Calculations on K2PbTiO4 (#119) with GGA-PBE yield a formation energy of -1.6 eV atom⁻¹.

With revPBE, we obtain for rocksalt InAs a bulk modulus K of 58 GPa. As measured, it has a bulk modulus of 40.6 GPa (rock-salt, high-pressure phase, extrapolated to zero pressure, EDXD).

With PET-OMat-S (machine-learned potential), we obtain for δ′-NbN ((0001) plane strained biaxially by -1%) a ΔE vs. the undeformed cell of 4.619 meV atom⁻¹ and a mean in-plane stress (negative in compression) of -6.892 GPa.

Calculations on Ca3P2 (#164) (uniaxial strain ∥ [11-20]: -2%) with GGA-PBEsol yield a computed energy band gap of 1.1 eV.

With LDA, we obtain for Ir an atomic volume of 14 Å^3/atom. In experiments on Ir (Fm-3m), the volume is 14.15 Å³/atom (diffraction).

Calculations on ordered WSe1.75Te0.25 (#6) ((001)-plane biaxial strain: +1.6%, cell clamped out of plane) with HSE06@PBE yield a computed smallest direct gap of 1.482 eV.

Calculations on Cs2AgBiI6 (#123) with r²SCAN yield an electronic density of states near the Fermi level (within about 0.2 eV) of 0.144 states/eV per atom.

With r²SCAN, we obtain for ScAl3O6 (#8) (lattice parameters set to ScGa3O6 values) a harmonic average of the effective mass of holes over crystal directions of 1.392 mₑ.

Calculations on anti-Ruddlesden–Popper Ca4As2O (I4/mmm) (+1% uniaxial strain along [001]) with MACE-MPA-0 (machine-learned potential) yield an atomic volume of 23 Å^3/atom.

Calculations on a free-standing 2D crystal of HfReS2Se2 with GGA-PBEsol yield an electronic density of states near the Fermi level (within about 0.2 eV) of 0.283 states/eV per atom.

Calculations on C15 NaPt2 (Fd-3m) with revPBE yield a computed energy band gap of 0.0 eV.

Calculations on Mn2Cu3Ni3 (#115) with LDA (remark: doubtful) yield an electronic density of states near the Fermi level (within about 0.2 eV) of 0.305 states/eV per atom and a spin polarization near the Fermi level of 39.06 %.

With GW (G0W0 from PBE), we obtain for ordered AlSb0.25As0.75 (#215) ((001) plane strained biaxially by +1.5%) a computed smallest direct gap of 1.161 eV.

With revPBE, we obtain for Ba2TiPbO6 (#225) a harmonic average of the effective mass of holes over crystal directions of 1.293 mₑ.

With GGA-PBE, we obtain for ZrTiN (Cmmm) (-1% uniaxial strain along [010]) a computed energy band gap of 0.0 eV.

With GGA-PBEsol, we obtain for ordered Ba0.5Sr0.5PbO3 (#44) (strained +3% in shear between [100] and [010]) an electron effective mass m* of 0.48 mₑ.

Calculations on geversite (PtSb2) with GGA-PBE (remark: doubtful: it includes the strain energy of another functional's geometry) yield a formation energy of -0.4 eV atom⁻¹. Measurements on it find a formation enthalpy of -161 kJ/mol (at 298 K, by direct synthesis calorimetry).

Calculations on 2H-WSe2 (#194) with PBEsol0 yield a computed smallest direct gap of 2.879 eV. Measurements on it find a smallest direct gap of 1.69 eV (as the energy of the A exciton, extrapolated to 0 K, by reflectance contrast spectroscopy, on a flake 20 nm thick).

Calculations on BAl3As4 (#38) ((100) plane strained biaxially by +1.5%) with GLLB-SC yield an electron effective mass m* of 0.13 mₑ.

With GGA-PBE, we obtain for MnFeNi2 (#47) (uniaxial strain ∥ [001]: -2.4%) a magnetic moment of 1.8 Bohr magnetons per atom.

Calculations on CaSi2 (#225) with GGA-PBE (remark: doubtful) yield a mean magnitude of the group velocity on the Fermi surface of 5.608 10⁵ m/s.

With GGA-PBE, we obtain for Au2Ni3Sn2 (#8) an atomic volume of 17 Å^3/atom.

Calculations on hcp Rh (#194) (P = 6 GPa) with r²SCAN yield a lattice constant a of 2.688 Å, a length of lattice vector c of 4.327 Å, a crystallographic density Dx of 12.62 g/cm^3, an average nearest-neighbor distance of 2.662 Å, a minimum first-shell coordination distance d_min of Rh of 2.662 Å and a distance from Rh to its farthest first-shell neighbor of 2.688 Å. Measurements on Rh (Fm-3m) at ambient pressure find a density of 12.3 g/cm³ (293 K).

Calculations on Hg3SeTe2 (#119) with SevenNet-0 (machine-learned potential) yield an atomic volume of 35 Å^3/atom.

Calculations on ordered W0.5Mo0.5O3 (#225) with LDA (VWN) yield a computed energy band gap of 0.2 eV.

Calculations on Ba2FeNbO6 (P4/mmm) with GGA-PBE (remark: not the ground state) yield an electronic density of states near the Fermi level (within about 0.2 eV) of 0.227 states/eV per atom, a spin polarization near the Fermi level of -50.98 % and a largest local magnetic moment (spin contribution) of 3.601 μB.

With GGA-PBE, we obtain for GaAlAsSb (P3m1) a formation energy of -0.2 eV atom⁻¹.

With PBE+D4, we obtain for Sb2SeTe2 (#160) ((0001)-plane biaxial strain: +1.6%, cell clamped out of plane) a computed smallest direct gap of 0.184 eV. In the lab, unstrained Sb2SeTe2 (alloy, R-3m) shows a band gap of 0.38 eV (4.2 K, infrared transmission).

Calculations on Cs2NaInF6 (Fm-3m) with PW91 yield an atomic volume of 18 Å^3/atom. When Cs2NaInF6 (Fm-3m) is measured, the volume is 17.65 Å³/atom (diffraction).

With LDA+SOC, we obtain for a sheet of Re2S3Se (remark: doubtful: the cells may differ in a second way, such as a distortion that only some of them made, so their differences needn't come from the stated change) an electronic density of states near the Fermi level (within about 0.2 eV) of 0.257 states/eV per atom.

Calculations on ordered Cd0.5Zn0.5Sn0.5Ge0.5O3 (#146) (strained +1.8% in shear between [0001] and [1-100]) with GGA-PBE yield a computed smallest direct gap of 1.638 eV.

Calculations on ordered BaZr0.5Ti0.5O3 (#25) with PET-OMat-S (machine-learned potential) yield an atomic volume of 14 Å^3/atom.